When Al5Ag [P-3m1] is calculated with r2SCAN, the volume is 16.1 Å³/atom.

When Al7Ga8HgAg16Te32 [I-4] is calculated with r2SCAN+rVV10, the density is 5.77 g/cm³, the energy above competing phases is 7 meV/atom, the cohesive energy is 3.15 eV/atom and the states at Fermi level is 0.18 per eV per atom.

When CdNdCsTe3 [Cmcm] is calculated with r2SCAN+rVV10, the volume is 38.5 Å³/atom. In the lab, it shows a volume of 38.20 Å³/atom (293 K, diffraction).

We ran r2SCAN on Ti5Mo3 [Pmm2] and found that its shear modulus is 24 GPa and its Young's modulus is 68 GPa.

When InGdBa2Se5 [Cmc2_1] is calculated with r2SCAN, the magnetic moment is 0.00 μB/atom.

When the (110) face of TaHfN [P4/nmm] (slab: large) is calculated with r2SCAN, the adsorption energy of CO by r2SCAN is -3.15 eV.

We ran r2SCAN+rVV10 on Cs3CO3Cl [R-3c] and found that its density is 4.00 g/cm³, its energy above competing phases is 60 meV/atom and its cohesive energy is 4.45 eV/atom.

When Pt4SrP6 [C2/c] is calculated with r2SCAN+rVV10, the magnetic moment is 0.00 μB/atom.

We ran r2SCAN on VCr2Li3O6 [C2/m] and found that its energy of a vacancy of O in a face is 5.26 eV.

We ran r2SCAN on the (0001) surface of TmMn6Ge6 [P6/mmm] (slab: large) and found that its adsorption energy of N by r2SCAN is -0.59 eV, its adsorption energy of O by r2SCAN is -0.67 eV and its adsorption energy of N less that of O by r2SCAN is 0.084 eV.

We ran RPBE on Ni2As [Cmc2_1] (remark: +0.59 eV on another face) and found that its adsorption energy of H less that of S by RPBE is 1.05 eV.

We ran r2SCAN+rVV10 on Nowotny–Juza MgLiAs and found that its density is 3.03 g/cm³, its energy above competing phases is -90 meV/atom and its cohesive energy is 3.05 eV/atom.

We ran r2SCAN+rVV10 on the (013) face of AlCu2La2 [Immm] and found that its surface energy is 1.15 J/m2.

We ran r2SCAN on the (210) face of InIrLu2 [Fm-3m] and found that its surface energy is 1.11 J/m2.

When InScTe3 [Cmc2_1] is calculated with G0W0 from r2SCAN (with r2SCAN's spin-orbit coupling added), the calculated excess of the least direct gap over the band gap by G0W0 with spin-orbit coupling is 0.10 eV.

We ran r2SCAN+rVV10 on PdCs2S8 [I4_1/acd] and found that its calculated band gap is 1.36 eV.